Calculated properties

* rutile-type silica, P_O defect, substitution level 1/16: WC total magnetic moment per cell 1 μB, highest spin magnetic moment among all atomic sites 0.712 μB
* Mo3S4Se2 (Cm): PET-OMAD-S+D3(BJ) (machine-learned potential) bulk modulus 78 GPa
* BiTe (P-3m1), Pb substituting for Bi (site 1 of 3), 1 in 18: PET-OMat-S (machine-learned potential) (remark: doubtful: it includes the strain energy of another functional's geometry) energy of substitution -0.44 eV
* TaRuN (P4/nmm): GGA-PBE (remark: without LO-TO splitting) highest Γ-point phonon frequency 552 cm^-1
* SnGe2Te3 (Cm), (010) surface plane, 4.2 Å thick film: GGA-PBEsol ionization potential 4.42 eV
* Ga4Al4P5As3 (Cm): r2SCAN0 theoretical widest band gap in the vicinity of the Fermi level 2.804 eV, theoretical E_LUMO − E_HOMO 2.804 eV
* In4AlAsP4 (Cm): r²SCAN a-axis lattice constant 7.170 Å, unit-cell edge length b 4.139 Å, unit-cell edge length c 17.10 Å
* SnSi2Ge3 (P3m1), (11-20) surface plane, H-terminated 4.1 Å slab: LDA ionization potential 5.07 eV
* galena (lead sulfide) (Fm-3m), (110) surface plane, 6.3 Å thick film: LDA workfunction 4.49 eV [expt.: PbS (Fm-3m): work function 4.8 eV]
* CdInAlO4 (R3m), Pb_Al defect, substitution level 1/4: r²SCAN (remark: doubtful: it includes the strain energy of another functional's geometry) energy of substitution 6.22 eV
* alpha-zirconium (P6_3/mmc), (10-11) surface plane, 12.1 Å thick film: GGA-PBE theoretical band-gap energy 0.00 eV [expt.: bulk Zr (hexagonal, P63/mmc): band gap 0 eV (a metal, no gap)]
* MoFe2B4, slab cut parallel to the (001) plane, thickness t ≈ 12 Å: r²SCAN theoretical band-gap energy 0.00 eV
* γ-MoC (P-6m2): GGA-PBEsol (remark: doubtful: it includes the strain energy of another functional's geometry) formation energy -0.26 eV per atom [expt.: formation enthalpy -8.4 kJ/mol (simple hexagonal, 298 K)]
* lead iodide (PbI2) (Cmce), 2D form, 3L: LDA theoretical minimum direct band gap 2.230 eV [expt.: PbI2 (R-3m): band gap 2.8 eV (film, 2 layers, scanning tunnelling spectroscopy)]
* zinc sulfide (ZnS) (Cm): GGA-PBEsol a-axis lattice constant 6.559 Å, unit-cell edge length b 3.787 Å, unit-cell edge length c 15.64 Å
* alpha′-CoFe, (110) surface plane, 8.0 Å thick film: GGA-PBEsol total magnetic moment per atom 2.27 μB/atom
* BaCaHf2O6 (I-42m): LDA a-axis lattice constant 5.655 Å, unit-cell edge length c 8.234 Å, D_calc 7.950 g/cc, mean NN distance 2.162 Å, mean nearest-neighbour (NN) distance of hafnium for a coordination number of 6 2.059 Å
* WMoSeTe3 (P3m1): rev-vdW-DF2 a-axis lattice constant 3.478 Å, unit-cell edge length c 13.81 Å
* tantalum hemicarbide (Ta2C) (Fd-3m): GGA-PBE electronic density of states near the Fermi level (within about 0.4 eV) 0.672 states/eV per atom
* Ni3Sn4 (C2/m): LDA (remark: doubtful: it includes the strain energy of another functional's geometry) formation energy -0.12 eV per atom [expt.: formation enthalpy -168 kJ/mol (298 K)]
* 1T-hafnium disulfide, 2D form, layer number N = 1: LDA ionization potential 6.53 eV
* HfZr2N3 (P-3m1), (10-10) surface plane, 11.1 Å thick film: rev-vdW-DF2 theoretical band-gap energy 0.00 eV
* TaPbSe2 (P-6m2), (11-20) surface plane, 7.0 Å thick film: GGA-PBE (remark: doubtful) electronic density of states near the Fermi level (within about 0.2 eV) 0.395 states/eV per atom
* Cs2O (R-3m), (11-20) surface, 6.4 Å film: r²SCAN ionization potential 2.18 eV
* ScInAlN3 (Cc): PET-OMAD-S (machine-learned potential) bulk modulus 154 GPa
* WAlAs (I4mm), (110) surface, 11.6 Å film: GGA-PBE workfunction 4.08 eV
* ordered Zr0.5Ti0.5Si2 (F222), As_Si defect (next to 9 Si, 2 Ti and 3 Zr), 6.25% As substitution: GGA-PBEsol electronic density of states near the Fermi level (within about 0.4 eV) 0.311 states/eV per atom
* CdSnPBi (R3m), (11-20) surface plane, 4.5 Å thick film: GGA-PBE E_surf 0.33 J m-2
* HfW (Pm-3m), (110) surface, 14.0 Å film: GGA-PBEsol electronic density of states near the Fermi level (within about 0.2 eV) 1.422 states/eV per atom
* GaAlNAs (P3m1), (11-20) surface plane, 5.4 Å thick film: PET-MAD-S 1.6 (machine-learned potential) E_surf 0.46 J m-2
* TiMoS2Te2 (P3m1), neutral Mo-on-Te antisite (next to 3 Mo), 24-atom cell: rev-vdW-DF2 average outward displacement of the defect's nearest neighbors -0.156 Å, maximum host-atom displacement 0.162 Å
* NbCo3 (P63/mmc): GGA-PBE formation energy -0.19 eV per atom [expt.: NbCo3 (phase not stated): formation enthalpy -14.1 kcal/mol (298 K)]